Simulation summary

- tetragonal ZnCdAu2 (P4/mmm, no. 123): DFT (r2SCAN) bulk modulus B0 119 GPa
- monoclinic Mo5SnO8 (P2_1/c, no. 14): r2SCAN+U bulk modulus B0 86 GPa
- triclinic Os2KO6 (P-1, no. 2): r2SCAN+rVV10 bulk modulus B0 108 GPa; vs lab value: Os2KO6 (Fd-3m): bulk modulus = 154 GPa (295 K, synchrotron powder XRD in a diamond anvil cell to 32.5 GPa)
- tetragonal GaMg6LiO8 (P4/mmm, no. 123): DFT (r2SCAN) bulk modulus B0 163 GPa
- CdSe (Fm-3m): DFT (r2SCAN) bulk modulus B0 70 GPa; vs lab value: bulk modulus = 74 GPa (6-coordinate, high-pressure phase)
- hexagonal Zn7Cu (P-6m2, no. 187): r2SCAN+rVV10 bulk modulus B0 111 GPa
- rhombohedral Al2MgSe2S2 (R-3m, no. 166): DFT (r2SCAN) bulk modulus B0 31 GPa
- orthorhombic Cu4ScY2Ge4 (Immm, no. 71): DFT (r2SCAN) bulk modulus B0 109 GPa